At the HSE06 level, ordered Cd0.4Zn0.6S0.4Se0.6 in R3m, No. 160 ((11-20)-plane biaxial strain: +2%) shows an average volume per atom of 24.6 Å^3/atom.

At the r2SCAN+SOC level, LiSrAs in P4/nmm shows an average volume per atom of 23.3 Å^3/atom. Experiment gives LiSrAs (Pnma) a volume of 23.13 Å³/atom (295 K, diffraction).

According to PET-MAD-S 1.6 (machine-learned potential), ScGa2AlN4 in Cmmm (+1% biaxial strain in the (010) plane) has an average volume per atom of 9.7 Å^3/atom.

At the AM05 level, Cd3PbSe4 in Pmmm, No. 47 shows an average volume per atom of 24.0 Å^3/atom.

According to MS1, YNi4Ga in Cmmm, No. 65 has an average volume per atom of 13.7 Å^3/atom.

At the BEEF-vdW level, Hf4SnS6Se4 in P3m1, No. 156 shows an average volume per atom of 25.8 Å^3/atom.

According to vdW-DF3-opt2, TaNi6Si4 in P-6m2, No. 187 has an average volume per atom of 11.9 Å^3/atom.

At the LDA level, K4CdAsP in R3m, No. 160 shows an average volume per atom of 34.0 Å^3/atom.